Within PET-OMat-S (machine-learned potential), rhombohedral Ga<sub>2</sub>SbCl [R-3m] is found to have a ΔH<sub>f</sub> of -0.26 eV per atom.
Within GFN1-xTB (tight binding), hexagonal SnGe [P6<sub>3</sub>mc] is found to have a relative total energy (F222 phase taken as zero) of 99.00 meV per atom.
A sheet of MoW<sub>3</sub>Se<sub>6</sub>Te<sub>2</sub> (in-plane uniaxial ε = +1%, ⊥ shortest lattice translation) was studied in PET-OMAD-S (machine-learned potential), where its strain energy equals 0.928 meV per atom and its uniaxial stress as force per unit width (positive for tension) equals 0.992 N/m.
trigonal K<sub>2</sub>AgF<sub>3</sub> [P-3m1] was studied in GGA-PBE, where its lowest q = 0 optical phonon frequency ν<sub>opt</sub> (minus sign if imaginary) equals 69.47 cm⁻¹.
Within r²SCAN, tetragonal NaAuRe<sub>2</sub>O<sub>8</sub> [I-4] is found to have a ΔH<sub>f</sub> of -1.54 eV per atom.
Within WC, WTi2VO8 [Pmmm] is found to have a magnetic moment per atom of 0.15 μ_B/atom.
Within GGA-PBEsol, a sheet of SnSSe is found to have an E<sub>vac</sub> − E<sub>CBM</sub> of 5.23 eV.
Within PET-OMat-S (machine-learned potential), cubic MoCo<sub>3</sub> [Pm-3m] is found to have a bulk modulus B<sub>0</sub> of 239 GPa.
Within PBEsol0, a sheet of tin disulfide (SnS<sub>2</sub>) (uniaxial Δa/a<sub>0</sub> = +1%, with a the shortest lattice vector) is found to have a theoretical bandgap of 3.01 eV.
Within r²SCAN, orthorhombic In<sub>3</sub>AlP<sub>2</sub>Sb<sub>2</sub> [Amm2] is found to have a bulk modulus B<sub>0</sub> of 58 GPa.
Within GGA-PBEsol, α-cesium chloride [Pm-3m] ((001) plane strained biaxially by +1.5%) (remark: without LO-TO splitting) is found to have a highest phonon wavenumber at q = 0 (without LO–TO splitting) of 86 cm⁻¹. In the lab, CsCl (Pm-3m) shows a highest zone-centre phonon of 101 cm⁻¹ (film, far-infrared transmission).
Pb2ZrHfO6 [P4mm] was studied in TASK, where its m<sub>e</sub>* equals 0.36 m₀.
cubic cesium silver antimony chloride ((110) plane strained biaxially by +1%) was studied in GGA-PBEsol (remark: doubtful), where its m<sub>e</sub>* equals 0.35 m₀.
Within TPSS, 4H-germanium (remark: without LO-TO splitting) is found to have a highest phonon wavenumber at q = 0 (without LO–TO splitting) of 282 cm⁻¹. Experiment gives Ge (diamond, Fd-3m) a highest zone-centre phonon of 300.6 cm⁻¹ (Raman).
Within GFN1-xTB (tight binding), tetragonal Al<sub>2</sub>PAs [P-4m2] (lattice parameters set to Ga<sub>2</sub>PAs values) is found to have an elastic stiffness c44 of 37.11 GPa, a Poisson's ratio (Voigt–Reuss–Hill average) of 0.233, a longitudinal sound velocity v<sub>l</sub> (polycrystalline) of 5.468 km s⁻¹, a polycrystalline transverse sound velocity of 3.227 km s⁻¹ and a Debye temperature derived from elastic moduli of 373.5 K.
Within r²SCAN, trigonal MgZnSSe [P3m1] is found to have a theoretical bandgap of 2.47 eV.
Mg4GeSiO8 [P3m1] (+1.5% biaxial strain in the (10-10) plane) was studied in WC, where its theoretical bandgap equals 3.74 eV.
Within GGA-PBEsol, Mn3InC [Pm-3m] (spins alternating (111) planes) is found to have a theoretical bandgap of 0.00 eV.
KLiBi2O6 [R32] was studied in PBE0@PBE, where its theoretical bandgap equals 1.51 eV.
WO3 [Pm-3m] (+2% uniaxial strain along [001], other dimensions held) was studied in GGA-PBEsol, where its mean nearest-neighbor separation equals 1.914 angstrom, its shortest bond length from W to its first coordination sphere equals 1.904 angstrom and its maximum first-shell W–neighbour separation r<sub>max</sub> equals 1.942 angstrom.
A sheet of indium monosulfide (InS) was studied in HSE06@PBE, where its E<sub>vac</sub> − E<sub>CBM</sub> equals 4.10 eV.
Within GFN1-xTB (tight binding), cubic Ga<sub>4</sub>AsN<sub>3</sub> [P-43m] is found to have an average volume per atom of 15.2 A^3/atom.
orthorhombic Ag<sub>5</sub>CdPb<sub>2</sub> [Pmm2] was studied in GGA-PBEsol, where its average volume per atom equals 20.0 A^3/atom.
Within PBE+D3, cubic aluminum nitride (AlN) [Fm-3m] is found to have a theoretical E<sub>g</sub>^dir of 5.636 eV. In the lab, AlN (F-43m) shows a smallest direct gap of 5.93 eV (film, spectroscopic ellipsometry).